DFT results

RhPtAlSi (P2_1) was studied in r2SCAN, where its ΔH_f equals -0.92 eV per atom. HgPtS2 (C2/m) was studied in HSE06, where its ΔH_f equals -0.40 eV per atom. BiFeO3 (R3c) was studied in LDA, where its ΔH_f equals -1.43 eV per atom. Be4AlAsSe4 (R3m) was studied in r2SCAN+rVV10, where its ΔH_f equals -0.82 eV per atom. MoSe2 (P-6m2) was studied in HSE06+D3, where its ΔH_f equals -0.71 eV per atom. Experiment gives MoSe2 (P63/mmc) a formation enthalpy of -234.2 kJ/mol (powder, 298.15 K, fluorine-combustion calorimetry). Within r2SCAN, Cd3BeTe4 (P-43m) is found to have a ΔH_f of -0.51 eV per atom. Mg2Au (Pnma) was studied in r2SCAN, where its ΔH_f equals -0.52 eV per atom. Mg5Ni2Ge (I4/mcm) was studied in r2SCAN, where its ΔH_f equals -0.14 eV per atom. 3R-MoS2 (R3m) was studied in HSE06+D3, where its ΔH_f equals -0.97 eV per atom. As measured, MoS2 (P63/mmc) has a formation enthalpy of -276 kJ/mol, or -0.954 eV/atom. Within r2SCAN+rVV10, MgIn2Te4 (I-4) is found to have a ΔH_f of -0.61 eV per atom. Within r2SCAN, CuScS2 (P3m1) is found to have a ΔH_f of -1.50 eV per atom. Within r2SCAN, BaAgCuS2 (P3m1) is found to have a ΔH_f of -0.99 eV per atom. Ga2S3 (Imm2) was studied in r2SCAN, where its ΔH_f equals -0.81 eV per atom. In experiments on Ga2S3 (Cc), the formation enthalpy is -516 kJ/mol (298 K, thermochemical tables). La2IrAs (Fm-3m) was studied in optB86b-vdW, where its ΔH_f equals -0.87 eV per atom. CaRhIn4 (Pmma) was studied in r2SCAN, where its ΔH_f equals -0.52 eV per atom. Ca2NdAlO5 (P4mm) was studied in r2SCAN, where its ΔH_f equals -3.39 eV per atom.